Task: estimate the r²SCAN result for the Hf-W compound Hf2W7 [#164] ((0001)-plane biaxial strain: -1%).
Answer: a-axis lattice constant 4.518 angstrom, unit-cell edge length c 8.457 angstrom, mass per unit volume 18.26 g/cc, average nearest-neighbour interatomic distance 2.740 angstrom, minimum first-shell distance around Hf 2.765 angstrom and longest center-to-vertex distance in the Hf coordination polyhedron 3.210 angstrom

Q: What does rVV10 give for C38H40Cl6N6O2S2 [#2]?
A: The a-axis lattice constant is 8.145 angstrom, the lattice constant b is 9.841 angstrom, the unit-cell edge length c is 13.98 angstrom, the mass per unit volume is 1.485 g/cc, the average nearest-neighbour interatomic distance is 1.205 angstrom and the minimum first-shell distance around N is 1.167 angstrom.
Experimentally, C38H40Cl6N6O2S2 (P-1) has a = 8.365, b = 10.028, c = 14.09 Å (single crystal, 173 K, single-crystal X-ray diffraction, on the paper's own axes).

Q: What does r²SCAN give for VMo3 [Fm-3m]?
A: The a-axis lattice constant is 6.222 angstrom, the mass per unit volume is 9.342 g/cc, the average nearest-neighbour interatomic distance is 2.694 angstrom, the minimum first-shell distance around Mo is 2.694 angstrom and the longest center-to-vertex distance in the Mo coordination polyhedron is 2.694 angstrom.

Q: What does r²SCAN give for strontium palladium germanide (SrPd5Ge2) [#71]?
A: The a-axis lattice constant is 3.981 angstrom, the lattice constant b is 7.187 angstrom, the unit-cell edge length c is 10.02 angstrom, the mass per unit volume is 8.860 g/cc, the average nearest-neighbour interatomic distance is 2.545 angstrom and the minimum first-shell distance around Sr is 3.259 angstrom.

Task: estimate the r²SCAN result for Al3As4Ga4N3 [#44] ((010)-plane biaxial strain: +2%).
Answer: a-axis lattice constant 3.741 angstrom, lattice constant b 3.633 angstrom, unit-cell edge length c 35.93 angstrom, mass per unit volume 4.771 g/cc, average nearest-neighbour interatomic distance 2.204 angstrom and minimum first-shell distance around Ga 2.042 angstrom

Task: estimate the r²SCAN result for the Nb-Pd-Cu compound NbPd6Cu [#65] (P4/mmm ordered phase).
Answer: a-axis lattice constant 5.526 angstrom, lattice constant b 5.537 angstrom, unit-cell edge length c 7.710 angstrom, mass per unit volume 11.19 g/cc and average nearest-neighbour interatomic distance 2.744 angstrom

Task: estimate the HSE result for indium titanium oxide (In2Ti2O7) [#12].
Answer: a-axis lattice constant 6.471 angstrom, lattice constant b 9.079 angstrom, unit-cell edge length c 5.204 angstrom, mass per unit volume 4.835 g/cc, average nearest-neighbour interatomic distance 1.877 angstrom and β (conventional cell) 100.7 °

Task: estimate the r²SCAN result for magnesium cadmium zinc selenide (MgCd3Zn2Se6) [#8] ((001)-plane biaxial strain: -1.5%).
Answer: a-axis lattice constant 15.38 angstrom, lattice constant b 4.132 angstrom, unit-cell edge length c 10.18 angstrom, mass per unit volume 5.146 g/cc, average nearest-neighbour interatomic distance 2.516 angstrom and minimum first-shell distance around Mg 2.537 angstrom